Hf3S5Te, neutral S vacancy (site 4 of 5) in a sheet, 27-atom cell by DFT-PBE => calculated largest energy gap near the Fermi level 0.739 eV, calculated occupied-unoccupied gap 0.000 eV
Sr2CaF6 [P-3m1], (11-20) surface, 3.9 Å film by DFT (LDA) => specific surface energy 0.6 J/m²
Al3P2As [Imm2], (010) surface, 17.6 Å film by HSE06@PBE => E$_{vac}$ − E$_{CBM}$ 4.3 eV
In2Ga2SSe3 [P3m1], neutral Ga vacancy (site 2 of 2), 32-atom cell by PBE+D3(BJ) => average outward displacement of the defect's nearest neighbors -0.575 Å, maximum atomic displacement in the host lattice 1.158 Å
PbFCl-type LaOCl, (100) surface, 10.3 Å film by DFT-PBE => specific surface energy 0.6 J/m²
NiMo [P4/mmm, No. 123], W$_{Mo}$, under +1.6% of biaxial strain in the (001) plane, 12.5% W by DFT-PBEsol => a 2.649 Å, lattice parameter c 3.680 Å, avg. dopant–NN distance (12 neighbors) 2.633 Å, volumetric strain based on volume per atom 0.097 %
PbRb$_{2}$Cl$_{6}$ [Fm-3m, No. 225], neutral V$_{Rb}$, 36-atom cell by DFT-r2SCAN (remark: doubtful) => total spin moment per cell 0.997 Bohr magnetons
Al$_{3}$Pt$_{2}$ [P-3m1, No. 164], (10-10) surface, 14.6 Å film by DFT-PBEsol => specific surface energy 2.1 J/m²
InGaTe5 [I-4], (100) surface, 11.9 Å film by HSE06@PBE => E$_{vac}$ − E$_{CBM}$ 4.1 eV
portlandite CaH$_{2}$O$_{2}$, P$_{O}$, 1 in 12 by revPBE+D3(BJ) => calculated largest energy gap near the Fermi level 2.795 eV, calculated occupied-unoccupied gap 0.000 eV
ScSrSi$_{4}$ [I-4m2, No. 119], (100) surface, 8.4 Å film by r²SCAN+rVV10 => work function φ 3.4 eV
BeO [P4$_{2}$/mnm, No. 136], (001) surface, 9.4 Å film by RPBE+D3 => ionisation energy 6.5 eV
Si, (110) surface, 9.6 Å film, hydrogen-capped by SCAN => ionisation energy 4.9 eV
Pt$_{3}$ZrSi$_{4}$ [Pm, No. 6], Nb$_{Zr}$, under -3% of biaxial strain in the (001) plane (on the ordered crystal's own axes), 1 in 4 by DFT-PBEsol => density of states within about 0.4 eV of the Fermi energy 0.443 states/eV per atom
Co2Cu [I4/mmm] by PET-OMat-S (machine-learned potential) (remark: without LO-TO splitting) => highest phonon wavenumber at q = 0 (without LO–TO splitting) 263 cm^-1
ordered Hf$_{0.5}$Ti$_{0.5}$O$_{2}$ [P2/c, No. 13], (010) surface, 11.2 Å film by DFT-PBE => ionisation energy 7.7 eV
Al$_{4}$TaTi [Imma, No. 74] by DFT-PBE => a 3.962 Å, unit-cell parameter b 3.967 Å, lattice parameter c 24.55 Å
ordered Mg$_{0.75}$Zn$_{0.25}$O [Pm-3m, No. 221], neutral V$_{Mg}$, 32-atom cell by DFT-PBE (remark: doubtful: the moment doesn't fit the electron count, so bands are partly filled on this k-mesh) => total spin moment per cell 0.961 Bohr magnetons, highest spin magnetic moment among all atomic sites 0.060 Bohr magnetons
MoSiC$_{2}$ [P3m1, No. 156], (11-20) surface, 4.6 Å film by DFT-PBEsol => specific surface energy 2.1 J/m²
3R-MoS2 [R3m], sheet, 1 layer by HSE06@PBE => E$_{vac}$ − E$_{CBM}$ 3.7 eV [measured: MoS2 (P63/mmc): electron affinity = 4 eV]
AlN by GW (G0W0 from PBE) => calculated energy band gap 5.6 eV [measured: band gap = 6.2 eV (2H, direct)]
Nb$_{2}$SeS$_{3}$Br$_{4}$ [Cm, No. 8], freestanding sheet, 1 layer by r²SCAN+rVV10 => E$_{vac}$ − E$_{CBM}$ 4.2 eV
α-MoTe$_{2}$, freestanding sheet, 2 layers by DFT-PBEsol => E$_{vac}$ − E$_{CBM}$ 3.9 eV [measured: MoTe2 (P63/mmc): electron affinity = 4.14 eV (film, 5.6 nm, UPS valence edge combined with the Tauc gap)]
SnHfO$_{4}$ [P-42$_{1}$m, No. 113], In$_{Hf}$, 1 in 4 by DFT-r2SCAN => ΔE$_{sub}$ 7.9 eV